{"formula": "Se3Te3VZr2", "sg": "P3m1", "xc": "GGA-PBEsol", "remark": "doubtful: it includes the strain energy of another functional's geometry", "ΔE_f [eV/atom]": -0.89}
{"formula": "Ti2TaNbC4", "sg": "P2/m", "xc": "r²SCAN", "ρ(300 K) [micro-ohm cm]": 17.8}
{"formula": "InO3Si", "sg": "P-31m", "xc": "PBE0-1/3", "cell volume per atom [Å3/atom]": 13.3}
{"formula": "Ge2Ir6Si", "sg": "P-6", "xc": "MACE-MPA-0 (machine-learned potential)", "ΔE_f [eV/atom]": -0.08}
{"formula": "intermetallic BaMgZnGa2", "sg": "I-4m2", "case": "uniaxial strain ∥ [110]: +2%, transverse dimensions constant", "xc": "LDA", "density of states N(E) averaged over approximately E_F ± 0.2 eV [states/eV per atom]": 0.468}
{"formula": "H2SeSr2", "sg": "P-3m1", "xc": "MACE-MPA-0 (machine-learned potential)", "C44 [GPa]": 35.68, "Hill-averaged Poisson ratio": 0.212, "polycrystalline P-wave velocity [km s⁻¹]": 4.735, "polycrystalline shear wave velocity [km s⁻¹]": 2.861, "Debye temperature derived from elastic moduli [K]": 332.3}
{"formula": "hexagonal diamond elemental silicon", "sg": "P6_3/mmc", "xc": "LDA", "remark": "without LO-TO splitting", "highest-frequency Γ mode without LO–TO splitting [cm⁻¹]": 508, "experiment": "highest zone-centre phonon 516 cm⁻¹ (4-layer polytype, powder, Raman at room temperature)"}
{"formula": "cesium rubidium magnesium hydride (Cs2RbMg3H9)", "sg": "R-3m", "case": "-3% axial strain in the [11-20] direction", "xc": "LC-ωPBE", "cell volume per atom [Å3/atom]": 15.7}
{"formula": "AsFeGa2S3", "sg": "Cm", "xc": "r²SCAN", "remark": "not the ground state", "D_calc [g/cc]": 3.829, "average distance from each atom to its closest neighbor [Å]": 2.275, "cell length a [Å]": 12.84, "b [Å]": 3.797, "cell parameter along the c axis [Å]": 6.600, "conventional unit cell angle β [°]": 98.97}
{"formula": "Ga4PSb3", "sg": "P-4m2", "xc": "HSE12s", "calculated band gap E_g [eV]": 0.84}
{"formula": "AsLuTe", "sg": "P4/nmm", "xc": "BEEF-vdW", "softest optical mode frequency at q = 0 (negative if unstable) [cm⁻¹]": 48.02}
{"formula": "stannic sulfide (SnS2)", "sg": "Ibam", "xc": "LDA", "softest optical mode frequency at q = 0 (negative if unstable) [cm⁻¹]": 57.72}
{"formula": "potassium lithium cadmium selenide (KLiCdSe2)", "sg": "I-4m2", "xc": "PET-OMAD-S (machine-learned potential)", "cell volume per atom [Å3/atom]": 25.1}
{"formula": "zinc hafnium oxide (Zn2HfO4)", "sg": "C2/m", "xc": "MACE-MPA-0+D3(BJ) (machine-learned potential)", "ΔE_f [eV/atom]": -2.45}
{"formula": "YZn2Ge", "sg": "P4/mmm", "case": "+2.4% biaxial strain in the (001) plane", "xc": "SCAN+rVV10", "cell volume per atom [Å3/atom]": 18.7}
{"formula": "indium monophosphide (InP)", "sg": "P6_3/mmc", "case": "under 2 GPa", "xc": "HSE12s", "calculated band gap E_g [eV]": 0.00, "experiment": "InP (F-43m) at ambient pressure: band gap 1.3 eV (300 K)"}
{"formula": "potassium palladium hydride (K2PdH2)", "sg": "I4/mmm", "xc": "LDA", "m_e* [mₑ]": 0.27}
{"formula": "Sn", "sg": "Cmce", "xc": "HSE06", "cell volume per atom [Å3/atom]": 27.0, "experiment": "Sn (I41/amd): volume 27.06 Å³/atom (298 K, diffraction)"}
{"formula": "Ge4Se4SnTe", "sg": "R3m", "xc": "GGA-PBEsol", "C33 [GPa]": 56.31, "C44 [GPa]": 35.22, "Hill-averaged Poisson ratio": 0.238, "polycrystalline P-wave velocity [km s⁻¹]": 3.793, "polycrystalline shear wave velocity [km s⁻¹]": 2.223, "Debye temperature derived from elastic moduli [K]": 255.8}
{"formula": "cadmium metastannate (CdSnO3)", "sg": "P2_1/m", "case": "uniaxial strain ∥ [010]: -2.25%, transverse dimensions constant", "xc": "WC", "E(ε) − E(0) [meV atom⁻¹]": 4.786, "σ_uniaxial (tensile > 0) [GPa]": -4.534}
{"formula": "Rb4H2O2BrCl", "sg": "Pm", "xc": "PBEsol+D3(BJ)", "m_e* [mₑ]": 0.39}
{"formula": "zinc indium aluminum sulfide (Zn3InAlS6)", "sg": "R3", "xc": "PET-OMat-S (machine-learned potential)", "bulk modulus [GPa]": 43}
{"formula": "InMnGaF6", "sg": "P312", "case": "+3% biaxial strain in the (0001) plane, other dimensions held", "xc": "HSE06", "max. atomic spin moment m_s [μ_B]": 4.512, "E(ε) − E(0) [meV atom⁻¹]": 10.78, "average in-plane normal stress (+ tensile, − compressive) [GPa]": 3.195}
{"formula": "intermetallic HfTi2Al4", "sg": "I4/mmm", "xc": "PET-MAD-S 1.6 (machine-learned potential)", "remark": "without LO-TO splitting", "highest-frequency Γ mode without LO–TO splitting [cm⁻¹]": 417}
{"formula": "cesium zinc bismuth fluoride (CsZnBiF6)", "sg": "P312", "xc": "r2SCANh", "calculated band gap E_g [eV]": 5.76}
{"formula": "intermetallic TaMoCo2", "sg": "Cmmm", "xc": "r²SCAN", "cell volume per atom [Å3/atom]": 13.2}
{"formula": "GeHf4Si", "sg": "I422", "xc": "r2SCAN+D3(BJ)-ATM", "cell volume per atom [Å3/atom]": 18.7}
{"formula": "Ti2NbPd", "sg": "Fm-3m", "xc": "HSE06", "cell volume per atom [Å3/atom]": 15.9}
{"formula": "intermetallic TiPtHg", "sg": "P4/nmm", "case": "[100]–[001] shear strain: +2.4%", "xc": "r²SCAN", "average distance from each atom to its closest neighbor [Å]": 2.736, "distance from platinum to the closest atom in its first coordination shell [Å]": 2.619, "longest Pt bond length in the first coordination shell [Å]": 2.971}
{"formula": "Sr2Ag3Al", "sg": "Cm", "xc": "PET-MAD-S 1.6 (machine-learned potential)", "cell volume per atom [Å3/atom]": 25.4}
{"formula": "intermetallic Pt2Cu5Ni", "sg": "I4/mmm", "case": "+1% (100) biaxial strain", "xc": "BEEF-vdW", "remark": "doubtful: the average over energy may be far from the value at the Fermi level itself, and can even change the other way", "density of states N(E) averaged over approximately E_F ± 0.2 eV [states/eV per atom]": 0.720}
{"formula": "tin silicide (SnSi3)", "sg": "R3m", "xc": "PBEsol on HSE06 bands+SOC", "remark": "doubtful: the k-mesh, or the interpolation on it, may be too coarse", "μ_p at 300 K (isotropic average) [cm² V⁻¹ s⁻¹]": 2774, "basal-plane hole mobility at 300 K [cm² V⁻¹ s⁻¹]": 3768, "c-axis hole mobility at 300 K [cm² V⁻¹ s⁻¹]": 783.9, "300 K average hole mobility in the plane of the applied strain [cm² V⁻¹ s⁻¹]": 3768, "300 K hole mobility in the direction normal to the strained plane [cm² V⁻¹ s⁻¹]": 783.9}